MnCoF4 (space group Cmm2) was studied in AM05, where its highest spin magnetic moment among all atomic sites equals 4.537 μ_B.

Within PBE+D3(BJ), the (11-20) facet of Cd$_{2}$AsCl (space group R3m) (t$_{film}$ = 8.8 Å) is found to have a valence band maximum below the vacuum level of 5.10 eV.

Within PET-OMAD-S (machine-learned potential), Mo$_{2}$Nb (space group P-3m1) is found to have an elastic constant C$_{44}$ of 91.72 GPa and a Poisson's ratio (Hill) of 0.349.

Within DFT (PBE), Al$_{2}$GaLa$_{2}$As (space group Imm2) is found to have a N(E) within ~0.4 eV of E$_{F}$ of 0.286 states/eV per atom.

Within DFT (PBE), As substituting for Si (12-fold site) in TiSi2 (space group C2/c) (1 in 20) is found to have a N(E) within ~0.4 eV of E$_{F}$ of 0.313 states/eV per atom.

The (11-20) surface of InAlAsSb (space group R3m) (5.8 Å film) was studied in DFT (LDA) (remark: doubtful: the cell's symmetry or starting geometry may have kept it from a lower structure), where its vacuum work function equals 4.43 eV.

SnNi$_{2}$Sc$_{2}$ (space group P4/mbm) was studied in DFT (PBE), where its volume per atom equals 17.2 Å³/atom. As measured, it has a volume of 17.00 Å³/atom (diffraction).

A nanosheet of TaHfSe$_{4}$ (space group P2/m) (1 ML) was studied in SevenNet-l3i5 (machine-learned potential) (remark: doubtful: it includes the strain energy of another functional's geometry), where its formation energy equals -1.04 eV per atom.